HfZr2SnO8 (hafnium zirconium tin oxide) (#25); DFT-HSE06; calculated min. direct gap: 3.901 eV
GeSi3 (#187), +1.5% biaxial strain in the (11-20) plane; optB88-vdW; minimum optical phonon frequency ω_min at the Γ point (imaginary modes negative): 68.43 1/cm
ω-Hf; LDA (VWN) (remark: doubtful: it includes the strain energy of another functional's geometry); energy with respect to the hexagonal close-packed structure: 24.80 meV atom⁻¹
Mn-Cu-Zn compound Mn3CuZn4 (#229), -3% biaxial strain in the (111) plane, other dimensions held; DFT-PBE; magnetic moment: 0.00 μB per atom
WZ GaAs; DFT-PBE; bulk modulus B_0: 60 GPa [lab value: GaAs (zincblende, F-43m): bulk modulus = 74.8 GPa]
ZnO (F-43m); rigid-ion Morse (force field); bulk modulus B_0: 152 GPa [lab value: ZnO (zincite, P63mc): bulk modulus = 139.4 GPa (polycrystal, 298 K, adiabatic, 99% dense, ultrasonic interferometry)]
TlSbO3 (#148); DFT-r2SCAN (remark: doubtful); length of lattice vector c: 21.99 Å [lab value: a = 5.315, c = 21.514 Å (powder, X-ray diffraction)]
CrBr3 (R-3); HSEsol; calculated E_g: 2.82 eV [lab value: optical gap = 1.68 eV (4.2 K, optical absorption)]
Si3GeC2 (#9), -1.2% biaxial strain in the (001) plane; DFT-PBEsol; E_strain: 5.346 meV atom⁻¹; mean in-plane stress (negative in compression): -5.065 GPa
Zn6S5Se (P3m1); SevenNet-l3i5 (machine-learned potential); V/N: 20.8 Å³/atom
Mo2S3Te (#156); rev-vdW-DF2; V/N: 19.5 Å³/atom
GaBNSb (#187); DFT-PBEsol (remark: doubtful); density of states within about 0.2 eV of the Fermi energy: 0.023 states/eV per atom
Ba2VOF6 (#9); PBE+U; ΔE_f: -3.72 eV atom⁻¹
LaGaBi2O6 (lanthanum gallium bismuth oxide) (#146); r²SCAN+rVV10; ΔE_f: -2.04 eV atom⁻¹
Sr2PbSnO6 (Fm-3m); DFT-PBE; V/N: 14.7 Å³/atom
InS (Fm-3m); WC (remark: doubtful: it includes the strain energy of another functional's geometry); ΔE (vs. Pnnm phase): 79.38 meV atom⁻¹
BaSrRu2O6 (barium strontium ruthenium oxide) (#38), +1.5% uniaxial strain along [100]; DFT-PBE; density of states within about 0.2 eV of the Fermi energy: 0.643 states/eV per atom; spin polarization around the Fermi energy: -6.57 %; maximum spin magnetic moment on a single atom: 0.190 Bohr magnetons; E_strain: 2.277 meV atom⁻¹; uniaxial stress σ (positive in tension): 3.598 GPa
In4Se3S, two-dimensional crystal, +1% biaxial strain in its plane; DFT-PBE (remark: doubtful); hole effective mass (harmonic mean over directions): 3.441 m_0
Rb2PbCdCl6 (rubidium lead cadmium chloride) (#123); AM05; ΔE_f: -1.51 eV atom⁻¹
InCuO (Cmme); DFT-PBEsol; V/N: 17.1 Å³/atom
Ag; DFT-PBE (remark: doubtful); density of states within about 0.2 eV of the Fermi energy: 0.273 states/eV per atom
Hg2SSe (#115), +0.5% biaxial strain in the (001) plane; DFT-PBEsol (remark: doubtful: it includes the strain energy of another functional's geometry); E_strain: 1.631 meV atom⁻¹
Ga3Al2NAs4 (#160); DFT-PBE; V/N: 21.3 Å³/atom
MoReSe4, sheet; DFT-PBE; lattice parameter along the a axis: 3.242 Å; length of lattice vector b: 5.789 Å; mean nearest-neighbor separation: 2.524 Å; thickness d from the bottommost to the topmost atom: 3.579 Å